When TiO2 (Pbca) is measured, the band gap is 3.2 eV (brookite). With HSE06, we obtain for brookite TiO<sub>2</sub> (space group Pbca) a calculated lowest direct bandgap of 3.785 eV.
As measured, SrCu2SiS4 (P31) has a smallest direct gap of 3.4 eV (powder, diffuse reflectance). Calculations on SrCu<sub>2</sub>SiS<sub>4</sub> (space group I-42m) with HSE06 yield a calculated lowest direct bandgap of 2.618 eV.
Experimentally, bulk MgBi2O6 (P42/mnm) has an optical gap of 1.8 eV (diffuse reflectance). Calculations on a (001) slab of MgBi<sub>2</sub>O<sub>6</sub> (space group P4<sub>2</sub>/mnm) (9.8 Å film) with HSE06 yield a calculated lowest direct bandgap of 1.930 eV.
As measured, bulk Ga0.5In0.5Sb (alloy, F-43m) has a band gap of 0.43 eV. Calculations on a (100) slab of InGaSb<sub>2</sub> (space group Pmn2<sub>1</sub>) (11.1 Å film) with HSEsol yield a calculated lowest direct bandgap of 1.079 eV.
With optB86b-vdW, we obtain for a sheet of AcFBrI (space group R3m) (2 layers) a calculated lowest direct bandgap of 3.522 eV.
With HISS, we obtain for a sheet of In<sub>2</sub>SeS (space group Pmn2<sub>1</sub>) (1 layer) a calculated lowest direct bandgap of 2.909 eV.
With HISS, we obtain for a (11-20) slab of Na<sub>3</sub>LaCl<sub>6</sub> (space group R-3) (7.0 Å film) a calculated lowest direct bandgap of 6.868 eV.
Experiment gives Ga0.8In0.2As (alloy, F-43m) a band gap of 1.13 eV (film, 300 K, direct; epitaxial single crystal on (100) GaAs, n = 1e17-1e18 cm-3, electroreflectance). With r²SCAN, we obtain for a (100) slab of InGa<sub>4</sub>As<sub>5</sub> (space group I-4m2) (4.1 Å film) a calculated lowest direct bandgap of 1.586 eV.
With vdW-DF3-opt2, we obtain for the (110) surface of Cs2AgGaCl6 (space group Fm-3m) (14.3 Å film) a calculated lowest direct bandgap of 1.511 eV.
Experiment gives bulk InSe (rhombohedral, R3m) a smallest direct gap of 1.35 eV. With HSE06+D3, we obtain for a sheet of γ-InSe (space group R3m) (1 layer) a calculated lowest direct bandgap of 2.409 eV and a harmonic average of the effective mass of holes over crystal directions of 3.746 mₑ.
Calculations on Rb<sub>2</sub>MgCdF<sub>6</sub> (space group Fm-3m) with HSE06 yield a calculated lowest direct bandgap of 7.287 eV.
With HISS, we obtain for a (001) slab of UPb<sub>2</sub>TeO<sub>8</sub> (space group P2<sub>1</sub>/c) (7.9 Å film) a calculated lowest direct bandgap of 4.459 eV.